Simulation summary

We ran SevenNet-0 (machine-learned potential) on a (100)-oriented MoW surface in Cmmm, #65 (7.9 Å thin film) and found that its E_surf is 4.49 J/m2.

We ran GGA-PBEsol on a (100)-oriented MnP-type NiSi surface in Pnma, #62 (7.6 Å thin film) and found that its DOS within ~0.2 eV of EF is 0.556 states/eV per atom.

We ran optB86b-vdW on a nanosheet of NbS8Sn2W in Cm, #8 (N = 2 layers) and found that its DOS within ~0.2 eV of EF is 0.382 states/eV per atom.

We ran LDA on CrCuSe2 in R3m, #160 and found that its unit-cell parameter a is 3.641 Å and its cell parameter along the c axis is 18.56 Å. Measurements on it find a = 3.677, c = 19.38 Å (X-ray powder diffraction).